DFT results

## ZrSiC2 (R3m), +4.5% biaxial strain in the (0001) plane, other dimensions held
PBE results
remark: without LO-TO splitting
highest optical phonon frequency at Γ: 692 cm-1

## ordered Ge0.875Si0.125 (P3m1, trigonal), -0.75% uniaxial strain parallel to [11-20]
r2SCAN results
remark: without LO-TO splitting
highest optical phonon frequency at Γ: 399 cm-1

## ordered In0.5Ga0.5Sb (P3m1, trigonal), under biaxial strain of +2% in the (0001) plane, other dimensions fixed
PBEsol results
remark: without LO-TO splitting
highest optical phonon frequency at Γ: 197 cm-1

## LiAgCl2 (R3m, rhombohedral)
PBEsol results
remark: without LO-TO splitting
highest optical phonon frequency at Γ: 338 cm-1

## WNbMo2 (C2/m, monoclinic)
PET-OMat-S (machine-learned potential) results
remark: without LO-TO splitting
highest optical phonon frequency at Γ: 266 cm-1

## hexagonal lanthanum chloride
revPBE+D3 results
remark: without LO-TO splitting
highest optical phonon frequency at Γ: 261 cm-1
measured: highest zone-centre phonon 217 cm⁻¹ (Raman scattering)

## ScCu2GaO4 (P-3m1, trigonal), in the ScCu2InO4 lattice
LDA results
remark: without LO-TO splitting
highest optical phonon frequency at Γ: 701 cm-1

## ordered Zr0.5Hf0.5N (P4/mmm, tetragonal)
r2SCAN results
remark: without LO-TO splitting
highest optical phonon frequency at Γ: 514 cm-1

## barium disulfide (I4/mmm, tetragonal)
PBE results
remark: without LO-TO splitting
highest optical phonon frequency at Γ: 473 cm-1
measured: BaS2 (C2/c): highest zone-centre phonon 474 cm⁻¹ (nanostructure, Raman)

## tantalum diselenide (P63/mmc, hexagonal), ε_biax = +1.5% in the (0001) plane
r²SCAN+rVV10 results
remark: without LO-TO splitting
highest optical phonon frequency at Γ: 257 cm-1

## 1T-PtSe2 (P-3m1)
vdW-DF-C09 results
remark: without LO-TO splitting
highest optical phonon frequency at Γ: 220 cm-1

## Mg2AsCl (R3m)
PET-OMAD-S+D3(BJ) (machine-learned potential) results
remark: doubtful: it relaxed to a cell whose proportions differ from the given one's by over 8%; without LO-TO splitting
highest optical phonon frequency at Γ: 339 cm-1

## ordered PbS0.25Se0.75 (Pmm2, orthorhombic)
rev-vdW-DF2 results
remark: without LO-TO splitting
highest optical phonon frequency at Γ: 172 cm-1

## ordered CeSn0.5Si0.5O4 (I-4m2, tetragonal), ε_biax = +2% in the (110) plane
PBE results
remark: without LO-TO splitting
highest optical phonon frequency at Γ: 806 cm-1

## ordered YPtP0.5Sb0.5 (R3m, rhombohedral)
MACE-MPA-0 (machine-learned potential) results
remark: without LO-TO splitting
highest optical phonon frequency at Γ: 218 cm-1

## Ti3SnO8 (Immm, orthorhombic)
r2SCAN results
remark: without LO-TO splitting
highest optical phonon frequency at Γ: 796 cm-1